Simulation summary

* WZrS₄ [P-6m2], (0001) biaxial strain, ε = +2%: PBE+D3(BJ) (remark: doubtful: the average over energy may be far from the value at the Fermi level itself, and can even change the other way) density of states N(E) averaged over approximately EF ± 0.2 eV 0.204 states/eV per atom
* Hg3Li [P63/mmc]: DFT (r2SCAN) density of states N(E) averaged over approximately EF ± 0.2 eV 0.271 states/eV per atom
* Al₆Ti₂Ta [C222], pressure: 10 GPa: DFT (PBEsol) (remark: doubtful: the average over energy may be far from the value at the Fermi level itself, and can even change the other way) density of states N(E) averaged over approximately EF ± 0.2 eV 1.058 states/eV per atom
* HfTi2NbN4 [P2/m], +2.25% shear strain between [100] and [010]: DFT (PBE) density of states N(E) averaged over approximately EF ± 0.2 eV 0.436 states/eV per atom, strain energy per atom 2.692 meV/atom, shear stress σs 3.703 GPa
* Cu2AuBi [F-43m]: DFT (r2SCAN) (remark: doubtful: the k-mesh, or the interpolation on it, may be too coarse) density of states N(E) averaged over approximately EF ± 0.2 eV 0.449 states/eV per atom, ⟨vF⟩ 7.043 10⁵ m/s
* Sn₄Cu₂AuCo [P2/m], (001) biaxial strain, ε = -1%: SCAN density of states N(E) averaged over approximately EF ± 0.2 eV 0.440 states/eV per atom
* Nb₂SrPbO₆ [P4/mmm], (001) biaxial strain, ε = -2.4%: DFT (PBE) density of states N(E) averaged over approximately EF ± 0.2 eV 0.302 states/eV per atom, strain energy per atom 18.79 meV/atom, average in-plane stress (σxx + σyy)/2 (tensile > 0) -9.871 GPa
* Hf₄CP₃ [Pmmm]: DFT (PBEsol) density of states N(E) averaged over approximately EF ± 0.2 eV 0.371 states/eV per atom
* Sn₂CGe [P6₃mc], (0001) biaxial strain, ε = -1%: DFT (LDA) density of states N(E) averaged over approximately EF ± 0.2 eV 0.165 states/eV per atom, strain energy per atom 2.270 meV/atom, average in-plane stress (σxx + σyy)/2 (tensile > 0) -1.573 GPa
* Nb₂TaSe₆ [C2/m], (001) in-plane biaxial strain of +3%, no out-of-plane cell relaxation: DFT (PBEsol) density of states N(E) averaged over approximately EF ± 0.2 eV 0.515 states/eV per atom
* NiAs-type CrSb [P63/mmc]: DFT (PBEsol) density of states N(E) averaged over approximately EF ± 0.2 eV 0.569 states/eV per atom, ⟨vF⟩ 4.635 10⁵ m/s, spin polarisation in the vicinity of the Fermi level 25.73 %, maximum atom-resolved spin moment 2.649 μB [expt.: ordered moment = 2.7 μB (for Cr, 298 K, neutron diffraction)]
* AuBNI [P3m1]: vdW-DF-cx density of states N(E) averaged over approximately EF ± 0.2 eV 0.264 states/eV per atom, ⟨vF⟩ 2.352 10⁵ m/s
* V₂Zr₂HfN₅ [R-3m]: WC density of states N(E) averaged over approximately EF ± 0.2 eV 0.505 states/eV per atom
* Mn₂NF [R-3m]: revPBE (remark: not the ground state) density of states N(E) averaged over approximately EF ± 0.2 eV 0.726 states/eV per atom, ⟨vF⟩ 2.097 10⁵ m/s, spin polarisation in the vicinity of the Fermi level -5.02 %, maximum atom-resolved spin moment 1.820 μB
* AgAu2Sb [R-3m], at 4.5 GPa: LAK density of states N(E) averaged over approximately EF ± 0.2 eV 0.369 states/eV per atom
* rock-salt CrN [Fm-3m]: PBE+D2 (remark: not the ground state) density of states N(E) averaged over approximately EF ± 0.2 eV 1.212 states/eV per atom, ⟨vF⟩ 2.172 10⁵ m/s, spin polarisation in the vicinity of the Fermi level 70.12 %, maximum atom-resolved spin moment 2.059 μB [expt.: ordered moment = 2.4 μB (for Cr, in the orthorhombic phase below the Néel point, by neutron diffraction)]
* MoN [P63/mmc], +0.8% uniaxial strain along [0001]: DFT (LDA) density of states N(E) averaged over approximately EF ± 0.2 eV 0.384 states/eV per atom
* Al₂NiCo [Pmm2]: SCAN density of states N(E) averaged over approximately EF ± 0.2 eV 0.509 states/eV per atom, ⟨vF⟩ 3.699 10⁵ m/s
* FePtNi3 [I4mm], +2% biaxial strain in the (001) plane: DFT (PBEsol) density of states N(E) averaged over approximately EF ± 0.2 eV 1.427 states/eV per atom, spin polarisation in the vicinity of the Fermi level -70.97 %, maximum atom-resolved spin moment 2.821 μB
* Al₄CuRh [P4/mmm]: DFT (PBEsol) density of states N(E) averaged over approximately EF ± 0.2 eV 0.480 states/eV per atom
* cubic perovskite FeSrO₃ [Pm-3m]: DFT (r2SCAN) density of states N(E) averaged over approximately EF ± 0.2 eV 0.171 states/eV per atom, spin polarisation in the vicinity of the Fermi level -1.35 %, maximum atom-resolved spin moment 3.281 μB [expt.: ordered moment = 2.96 μB (cubic perovskite, single crystal, for Fe, 2 K, single-crystal neutron diffraction)]
* CuGaCd [Pmmm], -2.25% biaxial strain in the (001) plane: DFT (LDA) density of states N(E) averaged over approximately EF ± 0.2 eV 0.298 states/eV per atom, ⟨vF⟩ 10.69 10⁵ m/s, strain energy per atom 13.33 meV/atom, average in-plane stress (σxx + σyy)/2 (tensile > 0) -5.862 GPa
* WNb₃S₄Se₄, 2D slab, εyy = +3%, other strain components zero, y in-plane and ⊥ shortest lattice vector: DFT (LDA) density of states N(E) averaged over approximately EF ± 0.2 eV 0.641 states/eV per atom, strain energy per atom 8.937 meV/atom, σ2D (uniaxial, tensile positive) 3.189 N/m
* WPbS₂Se₂ [P2/m], same cell size and shape as SnWS₂Se₂: rev-vdW-DF2 density of states N(E) averaged over approximately EF ± 0.2 eV 0.357 states/eV per atom
* In₂NSb [Cm]: DFT (PBE) density of states N(E) averaged over approximately EF ± 0.2 eV 0.178 states/eV per atom
* NiIrGeSi [Pmc2₁], under uniaxial strain of +3.6% in the [001] direction: DFT (r2SCAN) density of states N(E) averaged over approximately EF ± 0.2 eV 0.348 states/eV per atom, uniaxial stress (+ tensile, − compressive) 6.832 GPa
* MnTiLa₂O₆ [Fm-3m]: AM05 density of states N(E) averaged over approximately EF ± 0.2 eV 0.286 states/eV per atom, spin polarisation in the vicinity of the Fermi level -96.33 %, maximum atom-resolved spin moment 1.271 μB
* SiPd [I-4m2]: revPBE density of states N(E) averaged over approximately EF ± 0.2 eV 0.538 states/eV per atom
* Ti₂Hf₂CN₃ [R-3m], same cell size and shape as Hf₂Zr₂CN₃: DFT (PBEsol) density of states N(E) averaged over approximately EF ± 0.2 eV 0.354 states/eV per atom
* MgCuSe₂ [R3m], under uniaxial strain of +1% in the [0001] direction: DFT (PBEsol) density of states N(E) averaged over approximately EF ± 0.2 eV 0.583 states/eV per atom, ⟨vF⟩ 3.574 10⁵ m/s, strain energy per atom 0.284 meV/atom, uniaxial stress (+ tensile, − compressive) 0.533 GPa
* VTiSi₄ [Amm2], +3% axial strain along [001] at fixed cross-section: DFT (PBEsol) density of states N(E) averaged over approximately EF ± 0.2 eV 0.552 states/eV per atom
* RuH₃ [R-3c]: WC density of states N(E) averaged over approximately EF ± 0.2 eV 0.540 states/eV per atom, maximum atom-resolved spin moment 0.001 μB